Calculated properties

YTa0.65Nb0.35O4 (C2/c, #15), random substitutional alloy by DFT-r2SCAN => volume 12.3 Å3/atom
ordered TiTe0.5Se1.5 (C2/m, #12) by r2SCAN+rVV10 => volume 23.6 Å3/atom
Cu2HgGe0.467Sn0.533S4 (I-42m, #121), random substitutional alloy by DFT-r2SCAN => volume 20.6 Å3/atom
W0.25Mo0.75Se2 (P6_3/mmc, #194), random substitutional alloy by r2SCAN+rVV10 => volume 20.7 Å3/atom
ZnGeP0.214As1.786 (I-42d, #122), random substitutional alloy by DFT-r2SCAN => volume 22.2 Å3/atom
GdGa0.875V0.125O3 (Pnma, #62), random substitutional alloy by r2SCAN+U => volume 11.3 Å3/atom
C16H16Ag2F6N2O6S4 (P-1, #2) by r2SCAN+rVV10 => volume 10.9 Å3/atom
V1.5Ga0.5O3 (C2/c), random alloy by r2SCAN+U => volume 10.1 Å3/atom
Ag2O3 (Fdd2, #43) by DFT-r2SCAN => volume 12.5 Å3/atom [lab value: volume 12.36 Å³/atom (diffraction)]
Ca3Ge0.476Sn0.524O (Pm-3m, #221), random substitutional alloy by DFT-r2SCAN => volume 21.6 Å3/atom
Ge0.875Zn0.125Se (Pnma), random alloy by r2SCAN+rVV10 => volume 24.1 Å3/atom
Cd0.745Zn0.255S (F-43m, #216), random substitutional alloy by DFT-r2SCAN => volume 23.8 Å3/atom